We ran DFT (LDA) on NaIBr2(11-20) surface in P63/mmc, hexagonal (4.6 Å film) and found that its ionisation energy is 6.44 eV.
When As substituting for Se (site 6 of 8) in TiVSn2Se8 in P1 (1 in 16) is calculated with MACE-MPA-0 (machine-learned potential) (remark: doubtful: it includes the strain energy of another functional's geometry), the substitution energy is 0.94 eV.
When alpha-NiMoO4 in C2/m is calculated with RS-DDH, the calculated largest gap near EF is 3.676 eV, the calculated energy separation between the highest filled and lowest empty states is 3.676 eV and the maximum local spin moment is 1.706 μ_B. Experimentally, it has a band gap of 2.2 eV and an ordered moment of 1.45 μB (for Ni, 1.5 K, neutron powder diffraction).
When Ti4NiCu in P4/mmm, tetragonal is calculated with DFT-PBEsol, the near-Fermi-level density of states (DOS, window half-width ≈ 0.4 eV) is 0.771 states/eV per atom.